Computed values

| Compound | Symmetry | System | Functional | Volume per atom [Å³ per atom] | observed |
|---|---|---|---|---|---|
| In8P5As2Sb | R3m | - | PET-OMat-S (machine-learned potential) | 28.4 | - |
| tetragonal PbBi2Te4 | I-4m2, no. 119 | at 1.5 GPa | DFT (PBEsol) | 33.8 | - |
| 2H-silver indium oxide | - | - | PET-OMAD-S (machine-learned potential) | 14.7 | AgInO2 (R-3m): volume = 14.63 Å³/atom (diffraction) |
| tetragonal SrMnCoAs2 | I-4m2, no. 119 | -1.6% biaxial strain in the (001) plane | DFT (PBEsol) | 17.9 | - |
| NbTi3O8 | Immm | -1.5% biaxial strain in the (001) plane | GFN1-xTB (tight binding) | 9.2 | - |
| rhombohedral Pb2SSe | R-3m, no. 166 | - | rev-vdW-DF2 | 29.1 | - |
| orthorhombic NiCu3Al4 | Pmmm, no. 47 | - | PET-OMat-S (machine-learned potential) | 12.9 | - |
| La2IrIn8 | P4/mmm | - | vdW-DF-cx | 24.6 | volume = 24.79 Å³/atom (293 K, diffraction) |
| Ge3Sb2S3Te3 | Cm | +0.75% biaxial strain in the (100) plane | DFT (PBEsol) | 26.2 | - |
| hexagonal In2BN3 | P63mc, no. 186 | - | DFT (PBEsol) | 12.2 | - |
| NbN | P63mc | at 3 GPa | PET-MAD-S 1.6 (machine-learned potential) | 12.9 | NbN (Fm-3m) at ambient pressure: volume = 10.47 Å³/atom (diffraction) |
| orthorhombic CsSbI4 | Cmmm, no. 65 | - | PET-MAD-S 1.6 (machine-learned potential) | 54.9 | - |
| monoclinic Bi4Se3Te3 | P2/m, no. 10 | - | PET-OMAD-S+D3(BJ) (machine-learned potential) | 29.0 | - |
| monoclinic Cr2F5 (chromium(II,III) fluoride) | C2/c, no. 15 | - | revPBE | 13.4 | volume = 12.85 Å³/atom (diffraction) |
| trigonal GaBP2 | P3m1, no. 156 | - | DFT (r2SCAN) | 15.8 | - |
| rhombohedral Sn2CGe | R3m, no. 160 | -1% uniaxial strain along [1-100] | MACE-MPA-0 (machine-learned potential) | 22.2 | - |